Calculated properties

crystal & space group & system & theory & result & measured \\
\hline
Y3Al5O12 garnet & - & - & r²SCAN & mass density 4.55 g/cm^3; decomposition energy (negative if stable) -21 meV atom⁻¹; atomization energy per atom 6.80 eV atom⁻¹ & density = 4.56 g/cm³ (garnet, cubic) \\
Ag2CdSiSeS3 & Pc, no. 7 & - & r2SCAN+rVV10 & mass density 4.85 g/cm^3; decomposition energy (negative if stable) 12 meV atom⁻¹; atomization energy per atom 3.58 eV atom⁻¹ & - \\
MoP & P-6m2 & - & r²SCAN & bulk elastic modulus 230 GPa & bulk modulus = 213 GPa (WC-type hexagonal, powder, 300 K, high-pressure synchrotron XRD) \\
MgHfF6 & Fm-3m, no. 225 & - & r²SCAN & mean atomic volume 15.7 Å³/atom & - \\
Zr3N & P6322 & - & r²SCAN & bulk elastic modulus 142 GPa & - \\
InGaS3 & Cmc2_1, no. 36 & - & HSE06+D3 & maximum phonon frequency ω_max at Γ (HSE06, no NAC) 407 cm-1; HSE06 Raman efficiency of the most intense line above 50 cm⁻¹ 589.3 10⁻⁹ per cm and steradian; area of the dominant Raman line normalised to that of the whole spectrum, from the HSE06 hybrid functional 19 %; total Raman dS/dΩ (HSE06, non-LO modes with ω > 50 cm⁻¹) 3181.3 10⁻⁹ per cm and steradian & - \\
Ca2Ni5B4 & C2/m, no. 12 & without spin polarization & r²SCAN & mass density 5.28 g/cm^3; atomization energy per atom 5.10 eV atom⁻¹; DOS at E_F 0.395 per eV per atom & - \\
Cs6HgO2 & P-31m, no. 162 & (10-12) face & r2SCAN+rVV10 & surface energy 0.11 J/m² & - \\
Mg3CdTe4 & P-43m, no. 215 & (110) face & r2SCAN+rVV10 & surface energy 0.45 J/m² & - \\
CdIn4I6 & P4/mnc & - & r²SCAN & bulk elastic modulus 13 GPa & - \\
eta2-CuAl & C2/m, no. 12 & - & r²SCAN & G 79 GPa; elastic modulus (E) 196 GPa & Young's modulus = 155 GPa \\
Ba6CuAg & P-31c & - & phonons alone in r2SCAN, at 300 K & mean free path of conduction electrons at 300 K with the r2SCAN meta-GGA 3.4 nm & - \\